Computed values

- HfO2 (Pca21): DFT-PBE (remark: doubtful) volume 11.3 Å^3/atom [experiment: HfO2 (P21/c): volume = 11.53 Å³/atom (diffraction)]
- HgCd3S2Se2 (P3m1): Stillinger-Weber (force field) modulus of rigidity (Hill average) 31.60 GPa, Young's modulus (Voigt–Reuss–Hill average) 80.29 GPa, second-order elastic constant C11 103.2 GPa, second-order elastic constant C12 38.47 GPa, second-order elastic constant C13 33.75 GPa, second-order elastic constant C33 106.2 GPa
- K₂SnO₂ (Immm), fixed K₂ZnO₂ cell: DFT-PBEsol DOS within ~0.2 eV of EF 0.399 states/eV per atom
- Ta₄WC₅ (R3̄m): DFT-PBE DOS within ~0.2 eV of EF 0.395 states/eV per atom
- tetragonal Ru₂Si₃: PET-MAD-S 1.6+D3(BJ) (machine-learned potential) volume 13.6 Å^3/atom [experiment: volume = 13.47 Å³/atom (diffraction)]
- CuS (P42/mmc), +1.5% uniaxial strain along [110]: PBE+D4 calculated VBM–CBM gap 0.00 eV
- HfWN₂ (P3m1): DFT-PBEsol cell parameter a 3.136 Å, cell length c 6.067 Å, ρ 12.54 g/cc, ⟨dNN⟩ 1.996 Å
- zincite (ZnO), +2% [11̄00] uniaxial strain: HSE06@PBE calculated VBM–CBM gap 2.64 eV [experiment: unstrained ZnO (P63mc): band gap = 3.37 eV (300 K)]
- MgDy₄Ni (F4̄3m): DFT-PBE formation energy from the elements -0.21 eV atom⁻¹
- MgCd₂Te₃ (Imm2): SCAN directionally averaged hole effective mass (harmonic mean) 0.278 m0
- Cd2Mg3S4Te (R3m): PET-OMat-S (machine-learned potential) frequency of the lowest Γ-point optical mode (negative values denote imaginary frequencies) 28.89 1/cm
- Mo2Se3Te (P3m1), -0.8% biaxial strain in the (0001) plane: PBE+D3(BJ) (remark: doubtful) ⟨ε∞⟩ 15.66, n_avg (long-wavelength limit, mean over directions) 3.957
- LiLaTi2O6 (I-42m): DFT-PBEsol frequency of the lowest Γ-point optical mode (negative values denote imaginary frequencies) -165.8 1/cm, ⟨ε∞⟩ 6.693, n_avg (long-wavelength limit, mean over directions) 2.587, Δn (ne − no) 0.028
- HfWO5 (I4mm): DFT-PBE (remark: doubtful: it includes the strain energy of another functional's geometry) formation energy from the elements -2.69 eV atom⁻¹
- Pb₃SiGe₄ (P4̄3m), fixed Sn₃SiGe₄ cell: DFT-PBEsol DOS within ~0.2 eV of EF 0.092 states/eV per atom
- W3MoTe8 (Imm2): SCAN (remark: doubtful: it includes the strain energy of another functional's geometry) formation energy from the elements -0.08 eV atom⁻¹
- ordered Al₀.₇₅Ga₀.₂₅Sb₀.₅As₀.₅ (Fmm2), (001)-plane biaxial strain: +1.6%: DFT-PBE cell parameter a 8.587 Å, lattice constant b 8.602 Å, cell length c 11.80 Å, ρ 4.144 g/cc, ⟨dNN⟩ 2.574 Å, distance from arsenic to the closest atom in its first coordination shell 2.540 Å
- ordered AlP₀.₂₅As₀.₇₅ (Pmm2), (001)-plane biaxial strain: +3%: HSE06@PBE calculated smallest direct gap 1.787 eV
- ordered CdS₀.₇₅Se₀.₂₅ (Pmm2), (001) biaxial strain, ε∥ = +1.6%, ε⊥ = 0: MACE-MPA-0 (machine-learned potential) (remark: without LO-TO splitting) ω_max(Γ) 252 1/cm
- Zr3Si3N8 (Imm2), on the lattice of Ge3Si3N8: DFT-PBE (remark: doubtful) static dielectric constant 31.4
- FeCo₂Ni₃ (C2/m): DFT-PBEsol cell parameter a 7.893 Å, lattice constant b 3.443 Å, cell length c 4.951 Å, ρ 9.184 g/cc, ⟨dNN⟩ 2.428 Å, angle β between the conventional lattice vectors a and c 109.9 deg
- ordered In₀.₅Ga₁.₅O₃ (Cm), (100)-plane biaxial strain: +3.6%: DFT (LDA) calculated smallest direct gap 1.266 eV [experiment: In0.5Ga1.5O3 (alloy, monoclinic beta-Ga2O3 type (dominant), C2/m): band gap = 4.55 eV (film)]
- C1b NiMnSb: DFT-PBE volume 17.2 Å^3/atom [experiment: volume = 17.35 Å³/atom (diffraction)]
- Hf4PtS8TeSe, sheet, +2.25% biaxial strain in its plane: DFT-PBE electron affinity χ 5.03 eV